monoclinic PdNi₃GeSi₃ (Pm, #6) / PW91 / theoretical band gap: 0.00 eV
trigonal ordered Hg₀.₅Zn₀.₅Se (P3m1, #156), fixed HgZnS₂ cell / r²SCANh / theoretical band gap: 1.21 eV
hexagonal SnSe₂ (P6₃mc, #186), fixed SnS₂ cell / r²SCAN+rVV10 / theoretical band gap: 0.39 eV [experimental value: SnSe2 (P-3m1): band gap 1.03 eV (n-type)]
AlSe, sheet / GLLB-SC / theoretical band gap: 3.00 eV
cubic double perovskite MgSr₂TeO₆ (Fm3̄m, #225) / HSE06@PBE / theoretical band gap: 3.93 eV
NaLi2Sb (Fm-3m) / HSEsol / theoretical band gap: 1.27 eV
monoclinic BiSbSe₃ (Cc, #9) / PBE+D4 / theoretical band gap: 0.26 eV
rhombohedral CaTiO₃ (R3̄, #148) / DFT-PBEsol / theoretical band gap: 3.64 eV [experimental value: CaTiO3 (Pnma): band gap 3.4 eV (single crystal)]